DFT results

With PBEsol, we obtain for the (11-20) surface of In2PSb [R3m] (8.8 Å film) a VBM depth below vacuum of 4.87 eV.
Calculations on the wurtzite cadmium selenide (10-10) surface [P6_3mc, No. 186] (thickness t = 14.9 Å) with PBE+D3(BJ) yield a VBM depth below vacuum of 5.73 eV. Measurements on CdSe (wurtzite, P63mc) find an ionisation energy of 6.5 eV.
With PBEsol, we obtain for the (001) surface of β-PtI2 [P21/c] (10.0 Å film) a VBM depth below vacuum of 5.73 eV.
Calculations on the ordered Ga0.6Al0.4P (11-20) surface [R3m, No. 160] (thickness t = 3.9 Å) with revPBE yield a VBM depth below vacuum of 5.56 eV.
With HSEsol, we obtain for a freestanding sheet of ordered GeSe0.25S0.75 a VBM depth below vacuum of 4.72 eV.
Calculations on the (111) surface of vacancy-ordered double perovskite Rb2SnBr6 [Fm-3m] (12.7 Å film) with PBEsol yield a VBM depth below vacuum of 6.31 eV.
Calculations on the GeSiN2O (010) surface [Cc, No. 9] (thickness t = 11.3 Å) with LDA yield a VBM depth below vacuum of 6.80 eV.
With PBE+D3(BJ), we obtain for a freestanding sheet of Ge2SiP3 [Cm, No. 8] (1-layer-thick film) a VBM depth below vacuum of 5.67 eV.
With r2SCAN, we obtain for a sheet of α-GeSe [Pnma] (3 layers) a VBM depth below vacuum of 4.69 eV. In experiments on GeSe (orthorhombic (GeS-type, Pnma)), the ionisation energy is 5.47 eV (photoemission).
Calculations on a sheet of 2H-WSSe [P63mc] (3 layers) with PBE+D3(BJ) (remark: doubtful) yield a VBM depth below vacuum of 3.67 eV.
Calculations on a freestanding sheet of β-CdH2O2 (1-layer-thick film) with r²SCAN+rVV10 yield a VBM depth below vacuum of 4.64 eV.
Calculations on the K2PtH4 (100) surface [I4/mmm, No. 139] (thickness t = 11.3 Å) with HSE06@PBE yield a VBM depth below vacuum of 5.84 eV.